1. intermetallic CoPt in Pm-3m: GGA-PBEsol density of states within about 0.2 eV of the Fermi level 1.711 states/eV per atom, mean Fermi velocity 2.299 10⁵ m/s, spin polarisation near the Fermi level -81.75 %, largest spin moment on one atom 1.886 μB; vs experimental value: CoPt (P4/mmm): ordered moment 1.7 μB (for Co, on a powder)
2. CsCl-type CoFe: GGA-PBE density of states within about 0.2 eV of the Fermi level 0.724 states/eV per atom, mean Fermi velocity 3.818 10⁵ m/s, spin polarisation near the Fermi level -56.62 %, largest spin moment on one atom 2.780 μB, Drude plasma energy (mean over directions) 6.385 eV, resistivity times mean free path, ρλ (mean over directions) 7.600 10⁻¹⁶ Ω m²; vs experimental value: ordered moment 2.9 μB (for Fe, ordered alloy, neutron diffraction and magnetometer)